Formula & Space group & System & observed & Method & Volume [Å³ per atom] \\
\hline
SnSi3O8 & P3m1 & - & - & r2SCAN+rVV10 & 19.3 \\
Nb3CS2 & P-3m1, no. 164 & at 3 GPa & - & PET-OMat-S (machine-learned potential) & 14.5 \\
ordered NiGe0.25Si0.75 & P2_1, no. 4 & -4.5% biaxial strain in the (001) plane & - & CHGNet 0.3.0 (machine-learned potential) & 12.2 \\
cubic silver oxide & Pn-3m, no. 224 & - & volume 17.50 Å³/atom (diffraction) & MACE-MPA-0 (machine-learned potential) & 18.8 \\
TiPtSiGe & Pmn2_1, no. 31 & - & - & PBE & 16.1 \\
V2Ir3Cu3 & P-4m2 & at 15 GPa & - & PBEsol & 12.1 \\
ordered AlP0.25As0.25Sb0.5 & Ama2, no. 40 & - & - & MACE-MPA-0 (machine-learned potential) & 25.4 \\
Pb3ZrTi2O9 & Pmm2, no. 25 & - & - & r2SCAN & 13.6 \\